Simulation summary

Calculations on Tl3VSe4 (#217) with revPBE yield a hole eff. mass (directional harmonic avg.) of 1.135 m0.

Calculations on Ca6SiGeO2 (Imm2) (+0.8% uniaxial strain along [100]) with MACE-MPA-0 (machine-learned potential) yield a cell volume per atom of 21.7 Å³ per atom.

With EAM (force field), we obtain for CoPt2Ni9 (#123) (remark: without LO-TO splitting) a maximum zone-center phonon frequency (no LO-TO splitting) of 305 cm⁻¹.

Measurements on MoSSe (Janus 1H monolayer, P3m1) find an optical gap of 1.75 eV (monolayer, 77 K, photoluminescence). Calculations on MoSSe (#187) ((0001)-plane biaxial strain: +1.5%, cell clamped out of plane) with B3LYP yield a calculated electronic band gap of 1.27 eV.

With TPSS, we obtain for an ultrathin sheet of lead(II) oxide an ionization potential of 4.53 eV.

Calculations on NaNiSnO4 (#26) with PBE+U yield a net magnetization of 0.14 μ_B/atom.

Experiment gives unstrained GeO2 (amorphous) an optical gap of 5.63 eV. Calculations on germania (#180) (constrained to the TiO2 lattice) with DFT-HSE06 yield a calculated electronic band gap of 3.23 eV.

With DFT-r2SCAN, we obtain for GaSb2PAs2 (I-4m2) an average DOS within approximately ±0.2 eV of the Fermi level of 0.281 states/eV per atom.

Calculations on Ir2Pt2GeSi3 (Pm) with PET-OMAD-S (machine-learned potential) (remark: without LO-TO splitting) yield a maximum zone-center phonon frequency (no LO-TO splitting) of 415 cm⁻¹.

When unstrained RbF (Fm-3m) is measured, the volume is 22.43 Å³/atom (diffraction). Calculations on rock-salt RbF (Fm-3m) (-1% biaxial strain in the (110) plane) with RPBE+D3 yield a cell volume per atom of 25.2 Å³ per atom.

With PBE+D3(BJ), we obtain for LuGa2AlO6 (#8) a conduction-band effective mass of 0.33 m0.

With GFN1-xTB (tight binding), we obtain for In4NPAs2 (#82) (remark: without LO-TO splitting) a maximum zone-center phonon frequency (no LO-TO splitting) of 396 cm⁻¹.

Calculations on calcite CaCO3 (R-3c) (+1.5% shear strain between [1-100] and [0001]) with DFT-r2SCAN yield a mean nearest-neighbour distance of 1.504 Å, a minimum first-shell distance around O of 1.291 Å and a longest center-to-vertex distance in the O coordination polyhedron of 1.291 Å.

With DFT-PBEsol, we obtain for Al3P2As (#156) a hole eff. mass (directional harmonic avg.) of 0.306 m0, a polycrystalline shear modulus in the Voigt-Reuss-Hill approximation of 43.63 GPa, a VRH-averaged elastic modulus E of 111.1 GPa, a second-order elastic constant C11 of 148.7 GPa and a second-order elastic constant C12 of 52.98 GPa.

Experiment gives unstrained BeSe (zincblende, F-43m) a smallest direct gap of 5.5 eV (direct gap at zone centre). With DFT-PBEsol, we obtain for zinc blende beryllium selenide (#216) (+2% strain along [110], no Poisson relaxation) a calculated smallest valence-to-conduction band gap at the same k-point of 4.032 eV.

With DFT-r2SCAN, we obtain for TlGeVO5 (#15) a maximum spin magnetic moment on a single atom of 1.040 μB.